ordered Si0.5Ge0.5 (space group Fmmm), at 1 GPa; BEEF-vdW (remark: doubtful: the gap is so narrow that the bands may be crossed or inverted); calculated bandgap energy: 0.10 eV [measured: Si0.5Ge0.5 (alloy, amorphous): optical gap = 1.45 eV (film, hydrogenated a-Si,Ge:H, about 50 at.% Ge, glow discharge, Tauc plot)]
Mo4Al3 (space group P6/mmm), on the lattice of Nb4Al3; HSE06; calculated bandgap energy: 0.00 eV
Zn2ZrO4 (space group Fd-3m); HSE06; calculated bandgap energy: 4.61 eV
HfNbFe (space group Imma), on the lattice of TaNbFe; HSE06; calculated bandgap energy: 0.00 eV
Fr2Cd2BrCl5 (space group Amm2); HSE06; calculated bandgap energy: 4.71 eV
Ti4Pt4Sn3Si (space group Amm2); DD-RSH-CAM; calculated bandgap energy: 1.03 eV
Sc2FeRuIn2 (space group Amm2), +2.4% uniaxial strain along [100]; PBEsol; calculated bandgap energy: 0.00 eV
BaPO3 (space group C2/m); SCAN; calculated bandgap energy: 1.42 eV
α-Bi2O3 (space group P2_1/c); HSEsol; calculated bandgap energy: 3.13 eV [measured: band gap = 2.8 eV (α, monoclinic)]
BeOsSi (space group I4mm); MN12-SX; calculated bandgap energy: 1.21 eV
HfPtSi (space group F-43m), at 2.5 GPa; HSE06; calculated bandgap energy: 1.87 eV
CdTe, +3% uniaxial strain along [001]; RS-DDH; calculated bandgap energy: 1.22 eV [measured: unstrained CdTe (F-43m): band gap = 1.45 eV (bulk)]
GaB2Sb3 (space group Imm2); rVV10 (remark: doubtful: the gap is so narrow that the bands may be crossed or inverted); calculated bandgap energy: 0.11 eV
LuPt (space group Cmcm), on the lattice of YPt; HSE06; calculated bandgap energy: 0.00 eV
Hf2Pd3Ag (space group P4mm), +0.5% uniaxial strain along [001]; HSEsol+SOC; calculated bandgap energy: 0.00 eV
Pt (space group Fm-3m), +1.5% biaxial strain in the (111) plane; HSE06; calculated bandgap energy: 0.00 eV [measured: unstrained Pt (Fm-3m): band gap = 0 eV (a metal, no gap)]
Pt2Al3 (space group I4/mmm), on the lattice of Ru2Al3; HSEsol; calculated bandgap energy: 0.00 eV
Li2CaGeSe2S2 (space group Fmm2); HSE06; calculated bandgap energy: 2.65 eV
Ba3Al4O9 (space group R-3m); mTASK; calculated bandgap energy: 6.06 eV
ordered Ga0.5Sc0.5YN2 (space group Cm); r2SCAN+rVV10; calculated bandgap energy: 1.16 eV
ScZr2Mg (space group I-4m2); HSE06; calculated bandgap energy: 0.00 eV
SrIrSi (space group P4/nmm); HSE12s; calculated bandgap energy: 0.00 eV
TlGaSSe (space group C2/m); HSE06; calculated bandgap energy: 0.94 eV
wurtzite ZnTe (space group P6_3mc), +1.5% biaxial strain in the (10-10) plane; HSEsol; calculated bandgap energy: 1.93 eV [measured: ZnTe (P63mc): band gap = 2.3 eV (nanostructure, micro-photoluminescence of single nanowires at room temperature)]